First-principles data

[r²SCAN+rVV10] rhombohedral CsGeCl₃ (remark: without LO-TO splitting): highest optical phonon frequency at Γ = 228 cm⁻¹; vs experiment: highest zone-centre phonon 237 cm⁻¹ (powder, unpolarised Raman)
[PBEsol+U] Ag3IrF7 [Cm]: wavenumber of the highest-lying longitudinal polar phonon = 581 cm⁻¹